DFT (PBE) run on NaLiVO2 in Cm, -0.75% axial strain in the [010] direction finished: lattice constant a = 5.182 Å, lattice constant b = 2.935 Å, lattice constant c = 8.179 Å, density = 3.014 g/cm³, mean distance to the nearest neighbour = 2.072 Å, shortest distance from Li to its first shell of neighbours = 1.977 Å
r2SCAN meta-GGA run on Y2AlN3 in P-3m1, under an applied pressure of 8 GPa finished: volume = 12.0 Å³/atom
DFT (PBE) run on WMoSe4, sheet, on the lattice of WMoS4 finished: ionization energy = 5.05 eV
DFT (PBEsol) run on Sr4ZrTi3O12 in Pmmm, at 2 GPa finished: longest distance from Ti to its first shell of neighbours = 1.981 Å, change in volume = -1.091 %
GFN1-xTB (tight binding) run on BN, two-dimensional crystal, isotropic in-plane strain of +2% (remark: without LO-TO splitting) finished: highest zone-center phonon frequency = 1139 cm-1
r2SCAN meta-GGA run on Ba3MgNb2O9 in P-3m1, -2.4% uniaxial strain along [0001] finished: mean electron effective mass = 0.77 m_e
DFT (PBE) run on Ge5C3 in Amm2 finished: formation energy = 0.87 eV/atom
HSE06@PBE run on HfSnS3Se in P3m1 finished: theoretical band gap = 1.19 eV
WC run on PdSb2 in C2/c, biaxially strained by -1.2% in the (001) plane finished: theoretical band gap = 0.00 eV; vs expt.: unstrained PdSb2 (Pa-3): band gap = 0 eV (a metal, no gap)
DFT (PBE) run on AuInTe2 in P3m1 finished: lattice constant a = 4.622 Å, lattice constant c = 7.524 Å, density = 6.764 g/cm³, mean distance to the nearest neighbour = 2.788 Å
MACE-MPA-0 (machine-learned potential) run on Ag2In in P6_3/mmc finished: formation energy = -0.01 eV/atom
rSCAN run on ZrTiN2 in P4/mmm finished: density of states within about 0.2 eV of the Fermi level = 0.421 states/eV per atom, mean Fermi velocity = 7.230 10⁵ m/s
DFT (PBE) run on HgAl2S4 in P-42m finished: volume = 23.2 Å³/atom; vs expt.: HgAl2S4 (I-4): volume = 22.07 Å³/atom (diffraction)
r2SCAN+D3(BJ) run on W2Mo2S3Te5 in Pm, -1.5% axial strain in the [100] direction (remark: doubtful) finished: mean electron effective mass = 0.68 m_e
PET-MAD-S 1.6 (machine-learned potential) run on R8 Ge finished: volume = 20.9 Å³/atom; vs expt.: Ge (Fd-3m): volume = 22.63 Å³/atom (298 K, diffraction)
HSE06@PBE run on GaYO3 in P3m1 finished: theoretical smallest direct gap = 2.925 eV
PET-MAD-S 1.6 (machine-learned potential) run on BaAg4PSb in R3m finished: elastic constant C11 = 97.23 GPa, elastic constant C12 = 54.81 GPa, elastic constant C13 = 30.39 GPa, elastic constant C33 = 85.96 GPa, elastic constant C44 = -26.59 GPa
GFN1-xTB (tight binding) run on InAlP2 in P-4m2, (001) plane strained biaxially by +1.6%, remaining dimensions unchanged (remark: without LO-TO splitting) finished: highest zone-center phonon frequency = 339 cm-1
r2SCAN meta-GGA run on C3Si2 in R3m, +1.5% biaxial strain in the (0001) plane finished: mean electron effective mass = 0.42 m_e
r2SCAN meta-GGA run on Ge7SSe3Te3 in Cm finished: mean electron effective mass = 0.18 m_e
PET-MAD-S 1.6 (machine-learned potential) run on B5N4P in R3m, biaxially strained by -4.5% in the (0001) plane finished: volume = 6.4 Å³/atom
r2SCAN meta-GGA run on natrite (Na2CO3), biaxially strained by +3% in the (001) plane finished: mean electron effective mass = 0.61 m_e
PET-MAD-S 1.6 (machine-learned potential) run on AgZn in P4/mmm, under +3% shear between [110] and [001] finished: energy relative to the unstrained cell = 2.635 meV/atom, shear stress = 1.818 GPa
r2SCAN meta-GGA run on α-B in R-3m, -0.75% uniaxial strain along [1-100] finished: energy relative to the unstrained cell = 0.583 meV/atom, uniaxial stress, positive in tension = -3.258 GPa